Simulation summary

CuAg2Zn3 (space group Cmmm) by DFT (r2SCAN) → width of the hyperbolic region 0.00 eV, avg. Im ε_inter for λ from 800 to 2500 nm 29
ScPd2AgGa2 (space group No. 164) by DFT (r2SCAN) → principal EFG component V_zz at the Sc site -1.86 ×10²¹ V/m², Sc-site field-gradient asymmetry parameter 0.00, Sc quadrupolar coupling constant C_Q (absolute value) 9.88 MHz, position of the highest-frequency peak in the scandium NQR spectrum 2.12 MHz, principal EFG component V_zz at the Pd site 5.29 ×10²¹ V/m², Pd-site field-gradient asymmetry parameter 0.00
La2IrAg (space group No. 11) by DFT (r2SCAN) → R(450 nm) 51 %, R(550 nm) 49 %, R(633 nm) 48 %, R(650 nm) 47 %
Sb3SeBr4Cl3 (space group No. 156) by r2SCAN+rVV10 → antimony 5s occupation number per atom 2.0, DOS-weighted average of E − E_VBM over occupied Sb 5s states -7.63 eV, antimony 5p occupation number per atom 2.1, selenium 4p occupation number per atom 4.4, DOS-weighted average of E − E_VBM over occupied Se 4p states -2.19 eV, bromine 4p occupation number per atom 5.3
Ba2GaSi (space group P21/m) by DFT (r2SCAN) → saturation magnetization 0.054 T, spin polarization at E_F -38 %
Ra3Ge2B6O16 (space group No. 2) by DFT (r2SCAN) → oxygen 2p occupation number per atom 5.0, DOS-weighted average of E − E_VBM over occupied O 2p states -2.98 eV
Ba3Sc2F12 (space group P4/mbm) by DFT (r2SCAN) → shear modulus 29.5 GPa, elastic modulus 77.3 GPa, lateral contraction ratio ν 0.31, density ρ 4.83 g/cm³, modulus of hydrostatic compression 67.3 GPa, elastic anisotropy index Aᵁ 0.18
Sr2LaAg6 (space group No. 191) by DFT (r2SCAN) → calculated VBM–CBM gap 0.00 eV
Ge3As2Te6 (space group No. 160) by r2SCAN+rVV10 → R(450 nm) 76 %, R(550 nm) 74 %, R(633 nm) 72 %, R(650 nm) 72 %
Cr2Pt5Al (space group No. 55) by DFT (r2SCAN) → bulk resistivity times mean free path along the axis where the product is largest 22.5 ×10⁻¹⁶ Ω m², transport spin polarization 20 %
PdPtZn2 (space group No. 123) by DFT (r2SCAN) → imaginary part of the dielectric constant due to interband transitions at 3 eV 9.2, imaginary part of the dielectric constant due to interband transitions at 5 eV 6.8
Ca3Au4Zn2Sn2 (space group No. 164) by DFT (r2SCAN) → average QTAIM charge of Ca 1.43 e, average QTAIM charge of Au -1.27 e, average QTAIM charge of Zn -0.04 e, average QTAIM charge of Sn 0.44 e
Ta4NbB6 (space group No. 65) by DFT (r2SCAN) → enthalpy of formation -0.86 eV atom⁻¹
RbAuBr6 (space group No. 2) by r2SCAN+rVV10 → calculated minimum direct band gap with spin-orbit coupling 1.45 eV
Ni4ZnB (space group No. 71) by DFT (r2SCAN) → 400–700 nm absorption cross section per volume of a sphere in water in the small-particle limit 23 μm²/μm³, 700–1350 nm absorption cross section per volume of a sphere in water in the small-particle limit 4.0 μm²/μm³
La4ZnGaN (space group No. 63) by DFT (r2SCAN) → plasmonic figure of merit −ε′/ε″ at 633 nm 0.00, solar absorptivity of the opaque material 45 %, visible transmittance T_vis at a film thickness of 10 nm 26 %, width of the hyperbolic region 0.00 eV, avg. Im ε_inter for λ from 800 to 2500 nm 31
CsAu(SeO4)2 (space group C2/m) by DFT (r2SCAN) → electron effective mass for density of states calculations 7.5 mₑ, effective density of states at the conduction band edge at 300 K 5.2e+20 per cm³, energy separation to the next conduction band 3.03 eV, m_h* 5.2 mₑ, hole density-of-states effective mass 13 mₑ, N_V (300 K) 1.1e+21 per cm³
Na2CdBr4 (space group Cmmm) by r2SCAN+rVV10 shifted to the HSE06 gap → photon energy at which the direct absorption coefficient reaches 1 μm⁻¹ 4.60 eV, calculated absorption onset relative to the band gap 0.22 eV, photon energy at which the direct absorption coefficient reaches 10 μm⁻¹ 5.24 eV, direct contribution to the absorption coefficient at 589 nm 0.00 per μm, ideal solar cell efficiency η (thickness L = 0.5 μm, direct absorption) 0.0 %
Na2Mn2(C2O4)3·2H2O (space group P21/c) by r2SCAN+U+rVV10 → ratio of bulk to shear moduli (K/G) 2.73, longitudinal elastic wave velocity (v_l) 4.47 km/s, shear-wave speed c_s 2.22 km/s, Debye sound velocity v_D 2.49 km/s, Debye temp. 329 K, lower limit of lattice thermal conductivity 0.98 W m-1 K-1
ScIrGa2 (space group No. 11) by DFT (r2SCAN) → scandium 3d occupation number per atom 1.7, normalized first moment of the occupied Sc 3d projected density of states about E_F -2.22 eV, iridium 5d occupation number per atom 8.1, normalized first moment of the occupied Ir 5d projected density of states about E_F -2.83 eV, gallium 4s occupation number per atom 1.1, normalized first moment of the occupied Ga 4s projected density of states about E_F -7.04 eV
AgAu (space group Pmmn) by DFT (r2SCAN) → imaginary part of the dielectric constant due to interband transitions at 3 eV 5.8, imaginary part of the dielectric constant due to interband transitions at 5 eV 4.2
Fe3O2F4 (space group No. 5) by r2SCAN+U → ratio of bulk to shear moduli (K/G) 2.62, longitudinal elastic wave velocity (v_l) 6.93 km/s, shear-wave speed c_s 3.48 km/s, Debye sound velocity v_D 3.91 km/s, Debye temp. 518 K, lower limit of lattice thermal conductivity 1.5 W m-1 K-1
Sc2Zn (space group No. 63) by DFT (r2SCAN) → unscreened plasma energy of the conduction electrons 3.00 eV, minimum unscreened ħω_p over polarizations 2.66 eV, lowest plasmon excitation energy 13.21 eV, plasmonic figure of merit −ε′/ε″ at 633 nm 0.04, solar absorptivity of the opaque material 45 %, visible transmittance T_vis at a film thickness of 10 nm 28 %
CsRbGa3 (space group No. 139) by DFT (r2SCAN) → V/N 30.8 Å^3/atom
CaPt5As (space group No. 123) by DFT (r2SCAN) → principal EFG component V_zz at the Ca site -0.20 ×10²¹ V/m², Ca-site field-gradient asymmetry parameter 0.00, Ca quadrupolar coupling constant C_Q (absolute value) 0.201 MHz, position of the highest-frequency peak in the calcium NQR spectrum 0.043 MHz, principal EFG component V_zz at the As site 3.89 ×10²¹ V/m², As-site field-gradient asymmetry parameter 0.00
Y4SiSeS2 (space group No. 10) by DFT (r2SCAN) (remark: metallic, and in good metals electrons carry most of the heat) → electronic thermal conductivity LσT at 300 K (Wiedemann–Franz) 33 W m-1 K-1, ratio of bulk to shear moduli (K/G) 1.53, longitudinal elastic wave velocity (v_l) 5.71 km/s, shear-wave speed c_s 3.37 km/s, Debye sound velocity v_D 3.74 km/s, Debye temp. 392 K, lower limit of lattice thermal conductivity 0.86 W m-1 K-1
Cs2HgIn2Br6 (space group No. 2) by r2SCAN+rVV10 → enthalpy of formation -1.23 eV atom⁻¹
Re2SeS3 (space group P-1) by r2SCAN+rVV10 → minimum rhenium–sulfur bond distance d_min 2.30 Å, minimum rhenium–selenium bond distance d_min 2.57 Å
C12H10O2 (space group No. 2) by r2SCAN+rVV10 → V/N 8.6 Å^3/atom; vs measured: volume 9.16 Å³/atom (298 K, diffraction)
Ti4ZnPN2 (space group No. 187) by DFT (r2SCAN) → average QTAIM charge of Ti 1.53 e, average QTAIM charge of Zn -0.96 e, average QTAIM charge of P -1.36 e, average QTAIM charge of N -1.90 e
MgTiRhZn (space group No. 216) by DFT (r2SCAN) → Re ε_r at 633 nm wavelength -0.29, imaginary part of the dielectric constant at a wavelength of 633 nm 20
Ca3ZnGa2 (space group No. 65) by DFT (r2SCAN) → principal EFG component V_zz at the Zn site -0.91 ×10²¹ V/m², Zn-site field-gradient asymmetry parameter 0.04, Zn quadrupolar coupling constant C_Q (absolute value) 2.69 MHz, position of the highest-frequency peak in the zinc NQR spectrum 0.808 MHz, principal EFG component V_zz at the Ga site 0.85 ×10²¹ V/m², Ga-site field-gradient asymmetry parameter 0.23